With MACE-MPA-0 (machine-learned potential), we obtain for Sr2ZrRuO6 (space group I4/m) (-1.6% biaxial strain in the (100) plane) a volume per atom of 13.3 Å3/atom.
Calculations on Heusler FeCo2In (space group Fm-3m) (uniaxially strained by -2% along [111]) with DFT-PBEsol yield a volume per atom of 12.6 Å3/atom. As measured, unstrained FeCo2In (Fm-3m) has a volume of 11.67 Å³/atom (diffraction).
With GFN1-xTB (tight binding), we obtain for Ti8CN7 (space group Cmmm) a volume per atom of 9.3 Å3/atom.
Calculations on Sn2Ge5Si (space group P3m1) with SevenNet-l3i5 (machine-learned potential) yield a volume per atom of 26.2 Å3/atom.
Calculations on CuInSe2 (space group R3m) with PET-OMat-S (machine-learned potential) yield a volume per atom of 25.3 Å3/atom. In the lab, CuInSe2 (I-42d) shows a volume of 24.24 Å³/atom (diffraction).
With MACE-MPA-0+D3(BJ) (machine-learned potential), we obtain for Ga2PAs (space group P3m1) a volume per atom of 21.6 Å3/atom.
Calculations on KO4Cl (space group F-43m) (at 1.5 GPa) with PBE+D3 yield a volume per atom of 16.8 Å3/atom. Measurements on KO4Cl (F-43m) at ambient pressure find a volume of 17.37 Å³/atom (diffraction).
With DFT-PBEsol, we obtain for Ge5Si3 (space group P3m1) (+1.2% biaxial strain in the (0001) plane) a volume per atom of 22.2 Å3/atom.
Calculations on Al4HfZrC5 (space group R3m) (uniaxially strained by -0.75% along [11-20]) with DFT-PBE yield a volume per atom of 12.0 Å3/atom.
Calculations on HgTe (space group F-43m) with PBEsol+D3(BJ) yield a volume per atom of 34.3 Å3/atom. Experimentally, it has a volume of 33.70 Å³/atom (diffraction).
With PW91, we obtain for SiO2 (silica) (space group P1) a volume per atom of 17.4 Å3/atom. Experimentally, it has a volume of 14.74 Å³/atom (diffraction).
With PET-OMAD-S (machine-learned potential), we obtain for IrPb (space group R-3m) a volume per atom of 19.4 Å3/atom. In the lab, IrPb (P63/mmc) shows a volume of 19.21 Å³/atom (diffraction).
Calculations on Co2Ni2VGe (space group P3m1) (at 5 GPa) with DFT-PBEsol yield a volume per atom of 10.8 Å3/atom.
Calculations on fluorite-type CoSi2 (space group Fm-3m) (+1.6% biaxial strain in the (001) plane) with rev-vdW-DF2 yield a volume per atom of 13.0 Å3/atom. Measurements on unstrained CoSi2 (Fm-3m) find a volume of 12.87 Å³/atom (diffraction).
With PET-OMat-S (machine-learned potential), we obtain for CsCl-type VMn ((001) plane strained biaxially by -2%) a volume per atom of 11.5 Å3/atom. Measurements on unstrained VMn (Pm-3m) find a volume of 12.19 Å³/atom (diffraction).
With GFN1-xTB (tight binding), we obtain for TaSi5C6 (space group P3m1) (+2% biaxial strain in the (0001) plane) a volume per atom of 12.1 Å3/atom.